Computed values

crystal, symmetry, system, functional, remark, result, observed
Nb₂MgO₄, Pbcm, (010) face, the study of adsorption in HSE06 (starting from r2SCAN's structures), at this coverage, H adsorption energy (HSE06) -0.32 eV, -
BaNb2O6, Pmma, (100) surface, "HSE06, as a correction to r2SCAN", about 1.2 eV more on a face of like energy; the crystal distorts in a learned potential, HSE06 electron affinity 3.14 eV; HSE06 ionisation potential (IP) for the lowest-energy facet 6.45 eV, -
Ru₂MgSc₃, P4/mmm, -, PBEsol, -, E_f -0.44 eV atom⁻¹, -
Cu₄LaCa, Immm, -, r2SCAN, -, E_f -0.14 eV atom⁻¹, -
PbTl₂Rb₂O₆, C2/m, -, r2SCAN, -, G-modulus 27 GPa; Young's modulus of elasticity 72 GPa, -
Fe2TiSi, Fm-3m, -, DD-r2SCANH, -, calculated energy band gap 1.13 eV, "Fe2TiSi (full Heusler L2_1, Fm-3m): band gap = 0.4 eV (film, 300 K, optical absorption)"
KP3O8, P-3, -, r2SCAN, -, G-modulus 43 GPa; Young's modulus of elasticity 98 GPa, -
SmMnSi, P4/nmm, -, r2SCAN, 4f moments left out, total magnetic moment per atom 0.00 μB/atom, -
In₂Ru, Fddd, (311) face, r2SCAN, -, surface energy γ 1.09 J m⁻², -
RuNb₂B₂, P4/mnc, -, r2SCAN, -, G-modulus 161 GPa; Young's modulus of elasticity 406 GPa, -
Ca4N2S, Pnma, -, G0W0@r2SCAN, -, calculated E_g^QP (G₀W₀) 3.23 eV, -
SnGa₄Sb₂Te, I4̄2m, (100) face, "HSE06, as a correction to r2SCAN+rVV10", -, IP (HSE06) 4.29 eV; HSE06 electron affinity 3.29 eV, -
RuSn₇Ba₂₄O₄₀, C2, -, r2SCAN, -, G-modulus 29 GPa; Young's modulus of elasticity 71 GPa, -
Mg2Pd2Si, C2/c, -, r2SCAN, -, density ρ 5.76 g/cm^3; formation energy ΔE_cp relative to the most competing phases 33 meV/atom; atomisation energy per atom 3.87 eV atom⁻¹; D(E_F) 0.31 per eV per atom, -
Pd₆UY, P4/mmm, -, r2SCAN, the magnetic order is undecided, maximum local moment m_max 1.87 μB; J_s 0.17 T; magnitude of the spin polarization at the Fermi level 43 %, -
AlAg₃, Pmmn, -, r2SCAN, -, bulk modulus B 109 GPa, -